DFT results

o-LiBH4 was studied in AM05, where its formation energy equals -0.29 eV/atom. Experiment gives it a formation enthalpy of -190.8 kJ/mol (298 K).

Within r2SCAN+rVV10, Rb4Ge(P2Se6)2 in Pca21, orthorhombic is found to have a volume of 29.8 Å³/atom. In the lab, it shows a volume of 30.18 Å³/atom (293 K, diffraction).

Within vdW-DF-cx, rock-salt NbC in Fm-3m is found to have a formation energy of -0.66 eV/atom. Experiment gives it a formation enthalpy of -33.2 kcal/mol, or -0.72 eV/atom (298 K).

CdSiP2 in I-42d was studied in DFT (r2SCAN), where its formation energy equals -0.29 eV/atom. Measurements on it find a formation enthalpy of -108.8 kJ/mol.

Within DFT (PBEsol), Cs2NaBiCl6 in Fm-3m is found to have a volume of 31.6 Å³/atom. As measured, Cs2NaBiCl6 (Fm-3m) has a volume of 31.87 Å³/atom (298 K, diffraction).

columbite-type NiNb2O6 was studied in DFT (PBEsol), where its calculated least direct gap equals 1.21 eV. Measurements on NiNb2O6 (Pbcn) find a band gap of 2.2 eV (columbite-type orthorhombic).

Within rev-vdW-DF2, LuIr2 in Fd-3m is found to have a formation energy of -0.79 eV/atom.

Within PBE+D3, Bi4GeTe7 in P-3m1 is found to have a formation energy of -0.21 eV/atom. Experiment gives it a formation enthalpy of -191 kJ/mol, or -0.165 eV/atom.